B1 CsI by PBEsol -> lattice constant a 7.645 Å, density 3.862 g/cm³, mean distance to the nearest neighbour 3.822 Å, mean distance from I to its 6 nearest neighbours 3.822 Å; vs experiment: a = 7.66 Å (β, rock-salt); CsI (CsCl type, Pm-3m): density = 4.51 g/cm³
CoPt in #166, (11-20)-oriented surface, film thickness 6.6 Å by LDA -> work function 5.16 eV
InGaS2 in #31, (100)-oriented surface, film thickness 9.4 Å by PBEsol -> surface energy 0.62 J/m²
L10 NiPt by PBEsol -> bulk modulus 251 GPa
LiFe2ZnAs2 in #51, (110)-oriented surface, film thickness 5.8 Å by PBEsol (remark: doubtful) -> surface energy 1.43 J/m²
In2AlP2Sb in #44, (010)-oriented surface, film thickness 10.7 Å by r2SCAN -> ionization energy 4.81 eV
Si6GeC5 in #157, neutral hydrogen interstitial, supercell size: 36 atoms, reference: pure elements by MACE-MPA-0+D3(BJ) (machine-learned potential) -> formation energy 1.01 eV
rocksalt ScN by PBE -> bulk modulus 199 GPa; vs experiment: bulk modulus = 221 GPa (powder, synchrotron XRD in a diamond anvil cell to 53.9 GPa)
Ga3PAs2 in #44, (100)-oriented surface, film thickness 5.9 Å by PBEsol -> surface energy 0.79 J/m²
In2TeSe in P63mc, sheet, 1 layer by rev-vdW-DF2 (remark: doubtful) -> ionization energy 5.51 eV
WN in #186, tantalum replacing tungsten, substituted fraction x = 1/18 by PBEsol -> substitution energy -1.05 eV
BiInSb2Te6 in #8 by LDA (remark: doubtful) -> density of states within about 0.2 eV of the Fermi level 0.081 states/eV per atom
Cd2Sn2AsP3 in #5 by r2SCAN -> lattice constant a 13.13 Å, lattice constant b 5.968 Å, lattice constant c 5.999 Å
wurtzite InP in P63mc by r2SCAN -> lattice constant a 4.168 Å, lattice constant c 6.842 Å, density 4.704 g/cm³, mean distance to the nearest neighbour 2.555 Å, shortest distance between two atoms 2.555 Å; vs experiment: InP (P63mc): a = 4.142, c = 6.801 Å (nanostructure, X-ray diffraction); InP (cubic, F-43m): density = 4.81 g/cm³ (300 K)
Bi3SbSe3Te3 in #8, (010)-oriented surface, film thickness 4.2 Å by PBE -> calculated band gap 1.33 eV
HfTiO4 in #113, (100)-oriented surface, film thickness 9.5 Å by PBEsol -> electron affinity 4.76 eV